[r2SCAN] 3R-Ta2CS2 (R-3m) (remark: doubtful: it includes the strain energy of another functional's geometry): enthalpy of formation = -1.1 eV per atom
[PBEsol] ZnS (P63mc), +1% uniaxial strain along [1-100], other dimensions held (remark: without LO-TO splitting): ω_max(Γ) = 335 cm⁻¹ [measured: unstrained ZnS (F-43m): highest zone-centre phonon 276.9 cm⁻¹ (inelastic neutron scattering at room temperature)]
[PBEsol] Ag2SbAlTe4 (I-4) (remark: doubtful: the cell is unstable against strain in DFT): elastic tensor component C11 = 52.05 GPa, elastic tensor component C12 = 40.11 GPa, elastic tensor component C13 = 40.39 GPa, elastic tensor component C33 = 53.60 GPa, elastic tensor component C44 = -13.54 GPa
[HSE06] Sr4S3O (C2/m, No. 12): calculated smallest valence-to-conduction band gap at the same k-point = 3.461 eV